Calculated properties

Formula	Symmetry	System	observed	Method	Remark	Result
SnSi3O8	Cmmm	+2.4% uniaxial strain along [100]	-	SCAN	-	computed lowest direct bandgap 4.163 eV
Zn₆Te₅Se	P31m, no. 157	-	-	LDA	-	computed lowest direct bandgap 0.876 eV
In₂GeSiO₇	Cm, no. 8	ε_biax = -3% in the (001) plane	-	HSE06@PBE	-	computed lowest direct bandgap 4.577 eV
GeBi₂Te₄	-	freestanding sheet	-	HSE06	-	computed lowest direct bandgap 1.502 eV
AgAlO2	P63/mmc	+1.5% biaxial strain in the (0001) plane	-	PBE	-	computed lowest direct bandgap 2.737 eV
SnAsSe	-	freestanding sheet	-	revPBE	-	computed lowest direct bandgap 1.770 eV
Sn₅Si₃	P4̄3m, no. 215	-	-	HSE06	-	computed lowest direct bandgap 0.260 eV
SiGe	Pmma	+3% biaxial strain in the (010) plane	-	HSEsol	-	computed lowest direct bandgap 0.791 eV
wurtzite GaP	P63mc	+1.5% biaxial strain in the (11-20) plane	GaP (P63mc): band gap 2.19 eV (nanostructure, film, 10 K, photoluminescence excitation)	GW (G0W0 from PBE)	-	computed lowest direct bandgap 1.988 eV
PbBi₂SnO₆	R3, no. 146	ε_biax = +2% in the (101̄0) plane	-	RPBE	-	computed lowest direct bandgap 2.433 eV
InNbS4	Cmmm	-	-	PBE0	-	computed lowest direct bandgap 0.442 eV
Cs₂ClBr	P4/mmm, no. 123	-	-	PBEsol	-	computed lowest direct bandgap 4.663 eV
ZrF₄	Ccce, no. 68	under 6 GPa pressure	-	HSE06@PBE	-	computed lowest direct bandgap 8.413 eV
InGa₂As₃	P3m1, no. 156	+1.6% (101̄0) biaxial strain, out-of-plane dimension fixed	-	PBE0	doubtful: the step to a band edge, which was taken from another method's bands, may not hold here	computed lowest direct bandgap 0.999 eV
Hf₂SnS₆	-	freestanding sheet, cell parameters taken from Hf₂TiS₆	-	rev-vdW-DF2	-	computed lowest direct bandgap 1.250 eV
Sc2SeTe2	-	sheet	-	r2SCAN	-	computed lowest direct bandgap 1.441 eV
Lu4AlNbO10	Cc	-	-	HSEsol	-	computed lowest direct bandgap 5.027 eV
pyrophanite (MnTiO3)	R-3	-	ordered moment 4.6 μB (for Mn, neutron diffraction)	HSE06	-	computed lowest direct bandgap 3.191 eV; largest atomic spin magnetic moment 4.493 Bohr magnetons
InGaAs₂	P3m1, no. 156	-	Ga0.5In0.5As (alloy, F-43m): band gap 0.72 eV (polycrystal, 300 K, direct, n = 5e16 to 2.5e18 cm-3, photoconductivity)	HSE06	-	computed lowest direct bandgap 0.440 eV
beta-Si3N4	P63/m	-	Si3N4 (γ, spinel, Fd-3m): band gap 5.05 eV (direct)	HSE06@PBE	-	computed lowest direct bandgap 6.051 eV
rhombohedral KNbO₃	-	+2% (0001) biaxial strain, out-of-plane dimension fixed	-	GW (G0W0 from PBEsol)	-	computed lowest direct bandgap 5.403 eV
Mg₂H₂O₃	-	freestanding sheet, strained +0.75% along both in-plane axes	-	PBEsol	-	computed lowest direct bandgap 2.746 eV
MgZnSn2O6	R3	+0.75% biaxial strain in the (0001) plane	-	PBE0@PBE	-	computed lowest direct bandgap 4.573 eV
NaHZnSiO₄	P2₁2₁2₁, no. 19	ε_biax = +2.25% in the (100) plane	-	HSE06@PBE	-	computed lowest direct bandgap 5.370 eV
HAlO₂	Pmn2₁, no. 31	-	-	r²SCAN+rVV10	-	computed lowest direct bandgap 6.814 eV
HfPtSe₄	P2/m, no. 10	[001] axis strained uniaxially by +1.5%	-	mBJ	-	computed lowest direct bandgap 0.944 eV
Pb₂HfTiO₆	Imm2, no. 44	-	-	HSE06	-	computed lowest direct bandgap 4.253 eV
Mg₂TiO₄	P4₁22, no. 91	-	-	r2SCAN	-	computed lowest direct bandgap 4.067 eV
α-Ge₃N₄	-	[0001] axis strained uniaxially by -1%	-	HSE06@PBE	-	computed lowest direct bandgap 3.425 eV
VCoSi	F-43m	-	-	GW (G0W0 from PBE)	-	computed lowest direct bandgap 1.760 eV
Zn₂SnGeN₄	Pc, no. 7	-1.5% (010) biaxial strain, out-of-plane dimension fixed	-	PBE+D3	-	computed lowest direct bandgap 0.956 eV
NaAlH₄	I4₁/a, no. 88	-4.5% (001) biaxial strain, out-of-plane dimension fixed	-	HSE06@PBE	-	computed lowest direct bandgap 5.801 eV